With r2SCAN, we obtain for Co substituting for Ni (next to 1 Bi, 3 Sb and 4 Sc) in Sc2Ni2BiSb (R3m) (1 in 8) a unit cell dimension a of 4.340 Å, a lattice constant c of 21.38 Å, a doped-site bond distance d<sub>avg</sub>, averaged over the 8 nearest neighbours of 2.629 Å and a change in average atomic volume of -0.019 %.
Calculations on Li1 O3 (Imm2, no. 44) with LDA yield a cell volume per atom of 9 Å³ per atom. Experiment gives it a volume of 9.78 Å³/atom (diffraction).
With PBEsol, we obtain for Cu1 Pt1 Rh1 Ti1 (P-1, no. 2) a bulk modulus B of 232 GPa.
With HSE06, we obtain for Hf2 Ir1 Mn1(110) surface (P4/mmm, no. 123) (6.7 Å film) a vacuum work function of 4.1 eV.
With PET-OMat-S (machine-learned potential), we obtain for Te4 Zr5 (I4/m, no. 87) a cell volume per atom of 25 Å³ per atom. In experiments on Te4 Zr5 (I4/m), the volume is 24.74 Å³/atom (293 K, diffraction).
With PBEsol, we obtain for Hf2 Mn1 Rh1(110) surface (Fm-3m, no. 225) (4.5 Å film) an average nearest-neighbor distance of 2.599 Å, a slab thickness between the outermost nuclei of 2.281 Å and a minimum distance between any two atoms of 2.594 Å.
Calculations on ordered InP<sub>0.4</sub>As<sub>0.6</sub>(100) surface (I-4m2, no. 119) (4.2 Å film) with r2SCAN+D4 yield an electron affinity (EA) of 3.5 eV.
Calculations on a neutral Ga antisite on the As site (site 2 of 3) in Al2 As3 Ga4 P3 (Pm, no. 6) (24-atom cell, from the pure elements) with r2SCAN (remark: doubtful) yield a formation energy E<sub>f</sub> of 2.1 eV.
Calculations on B on the Zn site in ilmenite-type ZnSiO<sub>3</sub> (R-3, no. 148) (1 in 8) with HSE06 (remark: doubtful: it includes the strain energy of another functional's geometry) yield an energy of substitution of 2.6 eV.
With PBEsol, we obtain for Ca2 Rh2 Sb1 (C2/c, no. 15) (remark: without LO-TO splitting) a highest-frequency Γ mode without LO–TO splitting of 228 cm^-1.
Calculations on Bi substituting for W in WO3 (P4/nmm) (25% Bi) with HSE06 yield a calculated widest gap in the density of states around E<sub>F</sub> of 2.307 eV and a calculated HOMO-LUMO energy gap ΔE<sub>HL</sub> of 0.000 eV. In experiments on undoped WO3 (γ, monoclinic I), the band gap is 2.6 eV (298 K).
With rev-vdW-DF2, we obtain for a neutral Mo monovacancy (site 3 of 3) in Mo3 S3 Te5 W1 (Pm, no. 6) (24-atom cell) a calculated widest gap in the density of states around E<sub>F</sub> of 0.262 eV and a calculated HOMO-LUMO energy gap ΔE<sub>HL</sub> of 0.262 eV.
With BEEF-vdW, we obtain for Pb substituting for Al in Nb2AlC MAX phase (P63/mmc) (1 in 8) an electronic DOS in a window of about ±0.4 eV centered on the Fermi energy of 0.388 states/eV per atom.
With r2SCAN, we obtain for Cu5 Ni6 W1 (Cmmm, no. 65) a cell volume per atom of 11 Å³ per atom.
Calculations on Ti on the Sr site in tetragonal SrHfO<sub>3</sub> (1 in 8) with r2SCAN+SOC yield a net spin magnetisation per cell of 2 μ_B, a highest spin magnetic moment among all atomic sites of 1.650 μ_B and a largest single-atom μ<sub>orb</sub> (magnitude) of 0.035 μ_B.
With HSE06, we obtain for Cr1 O4 U1(001) surface (P2<sub>1</sub>/c, no. 14) (5.3 Å film) (remark: doubtful: it includes the strain energy of another functional's geometry) a surface energy γ of 1.0 J/m^2.
Calculations on Zn on the Al site (next to 4 As) in Al2 As4 In3 Sb1 (C2, no. 5) (1 in 6) with r2SCAN+SOC (remark: doubtful: it includes the strain energy of another functional's geometry) yield an energy of substitution of 1.0 eV.
With r2SCAN+D3(BJ)-ATM+SOC, we obtain for Cd3 S1 Te3 Zn1 (R3m, no. 160) (remark: doubtful: it includes the strain energy of another functional's geometry) a formation enthalpy of -0.6 eV per atom.
Calculations on SmC3O6H3 (R3m, No. 160) with PBEsol yield a unit cell dimension a of 10.53 Å and a lattice constant c of 4.009 Å. Measurements on it find a = 10.503, c = 4.006 Å (293 K, diffraction).
Calculations on a sheet of CaBi2S4 (R-3m) (1 layer) with vdW-DF2 yield a cleavage energy E<sub>cl</sub> of 0.3 J/m^2.
Calculations on a (110) film of RhPtPd2Ga2 (about 7 Å thick (on the ordered crystal's own axes), with In for the outermost Ga) with r2SCAN yield a vacuum work function of 4.5 eV.
Calculations on Al1 Ga2 In3 N6 (R3, no. 146) with HSE06 yield a calculated widest gap in the density of states around E<sub>F</sub> of 1.706 eV and a calculated HOMO-LUMO energy gap ΔE<sub>HL</sub> of 1.706 eV.
Calculations on neutral Li in an interstitial position in O4 U1 Y1 (I4<sub>1</sub>/amd, no. 141) (24-atom cell, from the pure elements) with SevenNet-0 (machine-learned potential) yield a formation energy E<sub>f</sub> of 0.4 eV.
With GAM, we obtain for a neutral La monovacancy in Ir1 La2 Ni4 Sb3 (P-4m2, no. 115) (30-atom cell, from the pure elements) (remark: doubtful: it includes the strain energy of another functional's geometry) a formation energy E<sub>f</sub> of 3.4 eV.
With HSE06, we obtain for neutral interstitial Rh in Cd1 F6 Rh1 (R-3, no. 148) (32-atom cell, from the pure elements) (remark: doubtful: it includes the strain energy of another functional's geometry) a formation energy E<sub>f</sub> of -1.8 eV.
Calculations on N on the O site (site 4 of 8) in Ca3 La1 O12 Ti4 (Pm, no. 6) (1 in 24) with PBEsol yield an electronic DOS in a window of about ±0.4 eV centered on the Fermi energy of 0.160 states/eV per atom.
With PBEsol, we obtain for NaLi5Te2F2 (I4/mmm) a one-third of the trace of the high-frequency dielectric tensor of 4.825, a polarization-averaged long-wavelength refractive index of 2.196 and an extraordinary minus ordinary refractive index of 0.043.
Calculations on Be on the Fe site in rhombohedral BiFeO<sub>3</sub> (R3c, no. 161) (1 in 8) with PBEsol yield a net spin magnetisation per cell of 4 μ_B and a highest spin magnetic moment among all atomic sites of 3.507 μ_B.
Calculations on the (10-11) surface of Ru4Ir (R-3m) (6.9 Å film) with HSE06 yield an electronic DOS in a window of about ±0.2 eV centered on the Fermi energy of 0.951 states/eV per atom.
With HSE06, we obtain for neutral interstitial S in Cu2 H3 K1 O10 S2 (C2/m, no. 12) (36-atom cell) a calculated HOMO-LUMO energy gap ΔE<sub>HL</sub> of 2.196 eV, a net spin magnetisation per cell of 4 μ_B and a highest spin magnetic moment among all atomic sites of 0.800 μ_B.
With TM, we obtain for Bi on the S site (site 1 of 3) in B2 Li2 S5 (Cmcm, no. 63) (1 in 30) a net spin magnetisation per cell of 1 μ_B and a highest spin magnetic moment among all atomic sites of 0.360 μ_B.
With r2SCAN+D3(BJ), we obtain for Fe substituting for Ga (site 1 of 6) in Ga6TeSe5 (P3m1) (1 in 18) a unit cell dimension a of 3.817 Å, a lattice constant c of 24.15 Å, a doped-site bond distance d<sub>avg</sub>, averaged over the 4 nearest neighbours of 2.443 Å and a change in average atomic volume of -0.202 %.